First-principles data

Compound; Space group; System; Functional; Remark; Result; measured
nantokite (copper(I) chloride); -; uniaxial [110] strain of +4.5%, laterally clamped; DFT-PBE; -; lowest optical phonon at the zone centre (negative if imaginary) 100.8 cm⁻¹; -
zinc oxide; -; -; HSE06@PBE; -; computed band gap 2.56 eV; band gap = 3.4 eV
NaLi7O4; Cm; +0.5% biaxial strain in the (010) plane; revTPSS; doubtful; hole mass (harmonic mean over directions) 2.362 m_e; -
Pb2FeNbO6; Pmm2, #25; -; WC; -; largest spin moment on one atom 3.826 μB; PbFe0.5Nb0.5O3 (alloy, rhombohedral perovskite, R3): ordered moment = 0.8 μB (polycrystal, for Fe, 77 K, neutron diffraction)
selenium; Pm-3m, #221; -; DFT (LDA); doubtful: it includes the strain energy of another functional's geometry; energy relative to the P3121 structure 69.46 meV/atom; -
W2Se3Te; -; sheet; DFT-PBEsol; doubtful; electron affinity 3.74 eV; -
Li2Bi2Se3S; Imm2, #44; -; LAK; -; hole mass (harmonic mean over directions) 0.129 m_e; -
HfSi7C8; P3m1, #156; -; PET-OMat-S (machine-learned potential); -; formation energy -0.18 eV/atom; -
NbMo2ReS8; P-6m2, #187; -; rVV10; -; net magnetic moment 0.00 μB/atom; -
PbCr2SnO6; P4mm, #99; -; rev-vdW-DF2; -; formation energy -1.71 eV/atom; -
In2Ga3N5; C2; -2% uniaxial strain along [010]; DFT (LDA); -; hole mass (harmonic mean over directions) 0.197 m_e; -
Hf2GeTiO8; Pmm2, #25; -; DFT-HSE06; -; computed band gap 2.87 eV; -
PbMgSe2; R-3m, #166; at 1 gigapascals; PET-MAD-S 1.6 (machine-learned potential); -; volume 24.5 Å³/atom; -
rock-salt SrTe; Fm-3m; -; DFT-r2SCAN; -; volume 37.8 Å³/atom; -
Ni4GeSi3; Pm, #6; -; DFT-PBE; -; volume 12.6 Å³/atom; -
SnPb4C3Ge2; P3m1; -; PW91; -; density of states within about 0.2 eV of the Fermi level 0.410 states/eV per atom; -
W3MoSe5Te3; Pm, #6; shear strain of +1.8% between the [010] and [001] directions; PBE+D3(BJ); doubtful; hole mass (harmonic mean over directions) 1.222 m_e; -
alpha-quartz silica; P3221, #154; biaxially strained by -1% in the (0001) plane; DFT-PBEsol; -; "lowest optical phonon at the zone centre (negative if imaginary) 125.2 cm⁻¹; mean electronic relative permittivity 2.507"; unstrained SiO2 (α-quartz, P3121): electronic permittivity = 2.4
Zr2S3Se; -; sheet, +0.8% biaxial strain in its plane; DFT-PBEsol; doubtful; mean electron effective mass 1.35 m_e; -
Ta2AsP; Imm2, #44; uniaxially strained by +2.25% along [100]; DFT-PBE; -; "lattice constant a 3.457 Å; lattice constant b 3.391 Å; lattice constant c 11.54 Å; density 11.48 g/cm³; mean distance to the nearest neighbour 2.573 Å; shortest distance from As to its first shell of neighbours 2.621 Å"; -
Ge4SSe3; P4/mmm; -; DFT-PBEsol; -; "elastic constant C44 32.65 GPa; Poisson's ratio (Hill average) 0.203; longitudinal speed of sound in a polycrystal 4.937 km/s; transverse speed of sound in a polycrystal 3.015 km/s; elastic Debye temperature 359.8 K"; -
Hf2Si3C5; R3m, #160; -; optB88-vdW; -; density of states within about 0.2 eV of the Fermi level 0.260 states/eV per atom; -
SrTi2B2O7; R32, #155; at the lattice parameters of SrAl2B2O7; DFT-PBEsol; -; net magnetic moment 0.17 μB/atom; -
AlBP2; P3m1, #156; biaxially strained by +1% in the (0001) plane; SCAN; -; hole mass (harmonic mean over directions) 0.430 m_e; -